## hexagonal yttrium(III) bromide in #194
HSE results
calculated lowest direct bandgap: 3.69 eV

## tetragonal Pr$_2$MgGe$_2$ in #127
GGA-PBEsol results
average linear CTE at 300 K from full quasi-harmonic PBEsol calculations: 12.5 ppm/°C
fraction of the positive thermal expansion canceled by negative-Grüneisen modes at 300 K (PBEsol): 0.0 %
mismatch in average coefficient of linear thermal expansion (CLTE) at 300 K against a reference of 21 × 10⁻⁶/K (PBEsol): 9.1 ppm/°C

## NiAs-type magnesium telluride in #194
r2SCAN+rVV10 results
maximum eigenvalue of the hole effective-mass tensor: 1.74 m_e
splitting between the top two valence bands at the VBM: 0.13 eV
closest approach in energy of the next band to the lowest conduction band in the vicinity of the CBM: 4.47 eV
minimum splitting between the top two valence bands near the VBM: 0.02 eV

## tetragonal SrPt$_4$Si$_4$ in #97
r²SCAN results
heat of formation: -0.7 eV/atom

## SnS in Ama2
HSE results
calculated band gap: 0.7 eV
measured: SnS (orthorhombic, Pnma): band gap 1.07 eV (ceramic)

## monoclinic Na$_2$Be(CO$_3$)$_2$ in #5
r²SCAN results
calculated lowest direct bandgap: 6.09 eV

## LaAuAl in I41md
GGA-PBE results
net spin moment: 0.0 μB per atom

## tetragonal ScMgSn in #139
r²SCAN results
phonon-limited resistivity at 300 K along the most conductive direction (r2SCAN): 17.97 μΩ·cm
ρ$_{max}$/ρ$_{min}$ over crystal directions in r2SCAN: 2.36
phonon-limited resistivity at 77 K from the Ziman formula (r2SCAN): 3.17 μΩ·cm
phonon-limited temperature coefficient of resistivity α (r2SCAN, 300 K): 0.367 % per K
Drude relaxation time at 300 K (r2SCAN): 24.7 fs
r2SCAN plasma frequency: 2.98 eV

## tetragonal Ta$_4$NiB in #124
r²SCAN results
root-mean-square Fermi speed ⟨v_F²⟩^(1/2): 3.02 10⁵ m/s

## monoclinic Ba$_7$B$_{16}$O$_{31}$ in #5
r²SCAN results
mean atomic volume: 14 Å3/atom

## rhombohedral BaAgCoF$_6$ in #146, nonmagnetic calculation
r2SCAN+U results
heat of formation: -2.6 eV/atom

## orthorhombic KNa$_2$Bi in #62
r2SCAN+rVV10 results
density ρ: 3.48 g/cc
formation energy with respect to competing phases: 25 meV/atom
E$_{coh}$: 1.94 eV/atom

## orthorhombic YGe$_3$ in #63
r²SCAN results
density ρ: 6.15 g/cc
formation energy with respect to competing phases: 46 meV/atom
density of states at the Fermi level: 0.28 per eV per atom

## cubic YPt$_2$ in #227
GGA-PBEsol results
electrical resistivity due to phonon scattering at 300 K along the least resistive direction: 53.73 μΩ·cm
maximum-to-minimum directional resistivity ratio: 1.00
electron-phonon resistivity at 77 K in the Ziman approximation: 12.27 μΩ·cm
phonon-limited (1/ρ)(dρ/dT) at T = 300 K: 0.34 % per K
Drude relaxation time at 300 K: 6.6 fs
Drude plasma frequency ω$_p$ from PBEsol: 3.72 eV

## hexagonal LuAuIn in #187
r²SCAN results
mean atomic volume: 22 Å3/atom

## monoclinic Ba$_2$Ti$_2$SiO$_8$ in #8
r²SCAN results
net spin moment: 0.0 μB per atom

## tetragonal Zr$_3$Ga in #82
r²SCAN results
heat of formation: -0.4 eV/atom

## β-K2SO4-type dicesium zinc tetrachloride
the Bethe-Salpeter equation (on r2SCAN's bands) results
BSE-calculated electron–hole binding energy of the lowest-lying spin-singlet exciton: 1.049 eV
energy of the first bright exciton relative to the lowest singlet exciton: 0.000 meV
energy of the first non-dark singlet exciton relative to the lowest singlet: 0.000 meV
total oscillator strength of the lowest bright exciton: 1.65 per nm³
oscillator strength of the first bright exciton along its strongest polarization direction: 5.0 per nm³
exciton singlet–triplet splitting: 385.5 meV

## orthorhombic Pd$_2$AuH$_2$ in #44
r²SCAN results
mean atomic volume: 11 Å3/atom

## cubic Mg$_3$NbON$_3$ in #221
r2SCAN+rVV10 results
density ρ: 4.71 g/cc
formation energy with respect to competing phases: 62 meV/atom
E$_{coh}$: 5.34 eV/atom

## TbSc4S5 in I4/m
linear response in r2SCAN results
EPC constant λ: 1.00

## tetragonal AgO$_2$ in #136
r²SCAN results
net spin moment: 0.0 μB per atom

## triclinic ordered K$_{0.5}$Na$_{0.5}$BeF$_3$ in #1
r²SCAN results
high-frequency dielectric constant ε$_∞$: 1.76

## trigonal lithium indium telluride in #156
r2SCAN+rVV10 results
mean atomic volume: 29 Å3/atom